| Crystal | Space group | System | Functional | Remark | Calculated band gap [eV] | experimental value |
|---|---|---|---|---|---|---|
| S | P3221 | - | GW (G0W0@PBE) | - | 3.06 | S (orthorhombic, Fddd): band gap = 2.6 eV |
| AlB7N8 | Cmm2 | under uniaxial strain of -0.5% in the [100] direction | HSE06@PBE | - | 5.36 | - |
| Zn5MgO6 | P-3m1 | under uniaxial strain of -2% in the [11-20] direction | PBEsol0 | - | 3.43 | - |
| BiSbSe4 | Cmmm | - | PW91 | - | 0.00 | - |
| moschelite (mercurous iodide) | - | - | r²SCAN+D4 | - | 1.81 | band gap = 2.37 eV (at 300 K, by optical absorption, on a single crystal) |
| WTiO5 | Amm2 | +1.2% equibiaxial strain in (010) | PBEsol+U | - | 0.00 | - |
| hexagonal rubidium antimonide | - | -4.5% [1-100] uniaxial strain, lateral dimensions fixed | revPBE+D3 | - | 0.24 | unstrained Rb3Sb (β, cubic): band gap = 1.0 eV |
| AlGa2As3 | Cm | under uniaxial strain of -0.5% in the [100] direction | DFT-PBE | - | 0.53 | - |
| HgSn2ZnO4 | P4/nmm | - | vdW-DF-cx | - | 0.00 | - |
| Co3RuSi8 | R-3m | under uniaxial strain of +1.2% in the [1-100] direction | DFT-PBE | - | 0.00 | - |
| AlFeBi2O6 | R3 | +6.75% [1-100]/[0001] shear strain | DFT-HSE06 | doubtful: the step to a band edge, which was taken from another method's bands, may not hold here | 3.21 | - |
| BaCdMoWO8 | I-4 | - | DFT-HSE06 | - | 4.18 | - |
| HfSSe | P2/m | +0.75% biaxial strain in the (100) plane | GW (G0W0@LDA) | - | 1.04 | - |
| CsAgH2 | R-3m | - | PBE+SOC | - | 0.31 | - |
| BaSeO4 (barium selenate) | F-43m | - | HSE06@PBE | - | 5.23 | - |
| Zr2TaC2N | P3m1 | keeping the HfZr2C2N lattice | DFT-PBE | - | 0.00 | - |
| Sn5Si3 | P-43m | - | WC+SOC | - | 0.00 | - |
| YSc2In2N5 | R3m | - | DFT-PBEsol | - | 1.16 | - |
| CuGaO2 (copper gallium oxide) | Cmc2_1 | pressurized to 10 GPa | DFT-PBEsol | - | 0.00 | CuGaO2 (Pna21) at ambient pressure: band gap = 1.47 eV (powder, diffuse reflectance absorption edge) |
| InLiPI | R3m | pressurized to 2 GPa | DFT-PBEsol | - | 0.46 | - |
| ZrHf2S5Te | P3m1 | +1.6% equibiaxial strain in (0001) | PBE+D3(BJ) | - | 0.00 | - |
| HgMnSe2 | Cm | - | DFT-PBE | doubtful: the gap is so narrow that the bands may be crossed or inverted | 0.09 | - |
| hexagonal zinc sulphide | - | - | DFT-HSE06 | - | 3.54 | band gap = 3.91 eV (2H, 2 K, gap at Gamma) |
| NiFe | P-6m2 | -2.4% uniaxial strain along [1-100] | DFT-PBEsol | - | 0.00 | - |
| NbHf2N3 | P-3m1 | under uniaxial strain of +4.5% in the [0001] direction | DFT-PBEsol | - | 0.00 | - |
| ZnHgSe2 | P3m1 | - | HSE06+D3(BJ) | - | 0.82 | - |
| In3AlGaAs5 | Cm | -0.5% uniaxial strain along [010] | DFT-PBEsol | doubtful: the gap is so narrow that the bands may be crossed or inverted | 0.08 | - |
| B3PSb2 | P3m1 | - | PBEsol+D3(BJ) | - | 0.41 | - |
| defect chalcopyrite zinc thiogallate | - | - | HSE06@PBE | - | 3.47 | - |
| Sr2CuWO6 (strontium copper tungstate) | Fm-3m | - | WC | doubtful: the run may have ended in a false, metastable or unconverged electronic or spin state | 0.00 | - |
| AgMnO2 | P63/mmc | - | DFT-PBE | - | 0.00 | AgMnO2 (C2/m): band gap = 1.43 eV (powder, indirect optical transition) |
| NbTaLi2O6 | R-3 | - | DFT-PBEsol | - | 2.83 | - |